DFT results

DFT (PBEsol) predicts that α-CsSnI3 (Pm-3m) (under uniaxial strain of -2% in the [001] direction) has a calculated electronic band gap of 0.00 eV.
DFT (PBEsol) gives the Na-Pt-Zn compound Na2PtZn (P4/mmm) a cell volume per atom of 19.1 Å³/atom.
DFT (PBE) gives the V-Al-Sn compound V12AlSn3 (Pmmm) a net spin moment of 0.00 μB per atom.
DFT (r2SCAN) gives Cd2HgZnTe4 (P3m1) (P3m1 order with 20% unlike pairs) a cell volume per atom of 33.7 Å³/atom.
DFT (PBE) gives lithium silver niobium oxide (Li2AgNbO4) (P-6m2) (remark: doubtful: it includes the strain energy of another functional's geometry) a ΔE_f of -1.56 eV atom⁻¹.
PET-OMat-S (machine-learned potential) gives YScB2N4 (P2/m) (remark: without LO-TO splitting) a highest-frequency Γ mode without LO–TO splitting of 821 1/cm.
RPBE predicts that hafnium boride (HfB12) (Fm-3m) has a calculated electronic band gap of 0.00 eV.
DFT (r2SCAN) predicts that scandium gallium nitride (Sc4GaN5) (Immm) has a reciprocal of the direction-averaged inverse hole effective mass of 0.425 m0, a G_VRH of 146.7 GPa, an E_Hill of 358.3 GPa, a Poisson's ratio (Hill) of 0.221 and a polycrystalline P-wave velocity of 9.226 km s⁻¹.
hybrid DFT (HSE06) predicts that SnGeBi2Te5 (R3m) (remark: doubtful: the gap is so narrow that the bands may be crossed or inverted) has a calculated electronic band gap of 0.12 eV.
spline MEAM (force field) predicts that Ta (Fm-3m) has a cell volume per atom of 19.4 Å³/atom. When Ta (P-421m) is measured, the volume is 18.41 Å³/atom (diffraction).
DFT (r2SCAN) predicts that Pb2Fe3O5 (P2/m) has a largest on-site spin moment of 3.590 μ_B.
LAK predicts that CdZn4Se5 (R3m) has a reciprocal of the direction-averaged inverse hole effective mass of 0.447 m0.
DFT (PBEsol) gives barium calcium titanium oxide (BaCaTi2O6) (P4/mmm) a cell volume per atom of 12.0 Å³/atom.
rev-vdW-DF2 predicts that copper telluride (CuTe) (P63/mmc) (remark: doubtful) has a total energy with respect to the Pmmn structure of 50.78 meV/atom.
DFT (LDA) gives hafnium nickel silicide (HfNiSi) (F-43m) ((001) biaxial strain, ε = -1.5%) (remark: doubtful) an electron effective mass of 0.63 m0.
GW (G0W0@PBE) gives gallium aluminum sulfide (GaAlS3) (Cc) ((001) biaxial strain, ε = +1.5%) a calculated electronic band gap of 3.65 eV.
DFT (PBE) gives the Ta-Ni-Al compound TaNiAl2 (I4/mmm) (at a pressure of 3 GPa) a near-Fermi-level density of states (DOS, window half-width ≈ 0.2 eV) of 0.788 states/eV per atom and an average electron speed at the Fermi level of 2.738 10⁵ m/s.
DFT (PBEsol) predicts that gallium aluminum nitride (GaAlN2) (P3m1) ((0001) biaxial strain, ε = +3%) has an out-of-plane strain ε_⊥ for the (0001) orientation of -1.600 %.
DFT (r2SCAN) predicts that A15 Mo3Ge has a ρ of 9.928 g/cm³, an average nearest-neighbour interatomic distance of 2.543 Å, an a of 4.940 Å and a Ge-site bond length averaged over the 12 nearest neighbours of 2.762 Å. Experimentally, it has a density of 9.7 g/cm³ (cubic) and a = 4.933 Å (A15).
PET-OMat-S (machine-learned potential) predicts that CdMnS2 (R3m) (remark: not the ground state; without LO-TO splitting) has a highest-frequency Γ mode without LO–TO splitting of 295 1/cm.
DFT (PBE) predicts that a freestanding sheet of GeInSbTe4 (remark: doubtful) has a vacuum work function of 4.34 eV.
DFT (r2SCAN) predicts that antiperovskite Co3ZnN (spin-paired calculation) (remark: doubtful: it includes the strain energy of another functional's geometry) has an energy relative to the ferromagnetically initialized state of 204.7 meV per Co atom.
DFT (PBE) predicts that L12 Fe3Ga (Pm-3m) ((001) biaxial strain, ε_∥ = +1.5%, ε_⊥ = 0) has a net spin moment of 1.75 μB per atom.
DFT (PBE) predicts that erbium manganese antimonide (Er3Mn3Sb4) (Fdd2) has a ΔE_f of -0.37 eV atom⁻¹.